Calculated properties

* Ti2SiMoC4 (C2/m): r²SCAN+D3(BJ) computed bandgap 0.00 eV
* wurtzite zinc telluride (P6_3mc), -2.4% (10-10) biaxial strain, out-of-plane dimension fixed: DFT (r2SCAN) computed bandgap 1.89 eV; vs expt.: ZnTe (P63mc): band gap = 2.3 eV (nanostructure, micro-photoluminescence of single nanowires at room temperature)
* UPS (I4/mmm): hybrid DFT (HSE06) computed bandgap 0.00 eV; vs expt.: UPS (P4/nmm): band gap = 0 eV (a metal, no gap)
* B6As5Sb (Cm), (001) in-plane biaxial strain of +2%: DFT (r2SCAN) computed bandgap 0.83 eV
* Ti4CuNi (P4/mmm): hybrid DFT (HSE06) computed bandgap 0.00 eV
* WSn2 (Fddd), same cell size and shape as CrSn2: SG4 computed bandgap 0.00 eV
* CaAg2S2 (P-3m1), at 5 gigapascals: GW (G₀W₀@HSE06) computed bandgap 2.21 eV
* Zr4N4BrClI2 (Ama2): vdW-DF computed bandgap 1.36 eV
* Mg2CrN3 (C2/c): hybrid DFT (HSE06) computed bandgap 1.24 eV
* LaLuAl2O6 (P-3m1): DD-RSH-CAM computed bandgap 6.42 eV
* Ag2MnSiSe4 (I-4): r²SCANh computed bandgap 2.17 eV
* Mg2CdHgTe4 (I-4), (001) in-plane biaxial strain of -3%: DD-RSH-CAM computed bandgap 2.05 eV
* PbPtO4 (I4_1md), same cell size and shape as SnPtO4: hybrid DFT (HSE06) computed bandgap 2.40 eV
* Fr3YLu2S6 (C2/m), at 2 gigapascals: DD-r²SCANH computed bandgap 3.58 eV
* C14H10N4S4 (C2/m), -3.6% [001] uniaxial strain, lateral dimensions fixed: HISS computed bandgap 0.00 eV
* Cu5PdNi2 (I4/mmm): hybrid DFT (HSE06) computed bandgap 0.00 eV
* MgSc5Ni3Au3 (Imm2): MS-B86bl computed bandgap 0.00 eV
* Cu4ZnAl (C2/m): hybrid DFT (HSE06) computed bandgap 0.00 eV
* C6H14N4O4S2 (P-1), at 2 gigapascals: PBE0-1/3 computed bandgap 5.08 eV
* Pb8S5Se3 (Cm), ordering with Cm symmetry, 50% of pairs unlike: DFT (PBEsol) computed bandgap 0.19 eV
* NaLiMoO4 (I-4): DD-RSH-CAM computed bandgap 9.00 eV
* Ir2BC3 (Fmm2): DFT-LDA computed bandgap 0.00 eV
* C8H8O2Te2 (P-1): r²SCAN+D4 computed bandgap 0.74 eV
* NbWMo2 (Fm-3m), on the lattice of NbWCr2: HISS computed bandgap 0.00 eV
* La3Ni2 (I4/mmm): DFT (r2SCAN) computed bandgap 0.00 eV
* ZnHfO3 (R3c): hybrid DFT (HSE06) computed bandgap 5.43 eV
* SrAg2SiO3Se (P1): GW (G₀W₀@r²SCAN) computed bandgap 2.26 eV
* Co2Au10InSn3 (Cm), FM ordering: TM computed bandgap 0.00 eV
* Zr3MoC4 (I4/mmm): HISS computed bandgap 0.00 eV
* TaGaF3 (Pm-3m), same cell size and shape as VGaF3: hybrid DFT (HSE06) (remark: doubtful: a missing or small moment may come from starting with too little spin, or none) computed bandgap 0.00 eV
* CoIrF6 (R-3): PBEsol+DMFT computed bandgap 0.00 eV
* TaMoAsP (Imm2): LAK computed bandgap 0.00 eV